Calculated properties

Ba$_{2}$CaB$_{6}$O$_{12}$ (#148) was studied in HSE06, where its calculated bandgap energy equals 6.72 eV. In the lab, it shows an optical gap of 6.97 eV (single crystal, UV transmission cutoff). Within HSE06, anticotunnite cesium selenide is found to have a calculated bandgap energy of 2.76 eV. Ba$_{3}$Nd$_{2}$Y$_{2}$O$_{9}$ (#155) was studied in r2SCAN (remark: 4f levels left out), where its calculated bandgap energy equals 3.69 eV. Within r2SCAN, PaSe (#166) (ISPIN = 1) is found to have a calculated bandgap energy of 0.00 eV.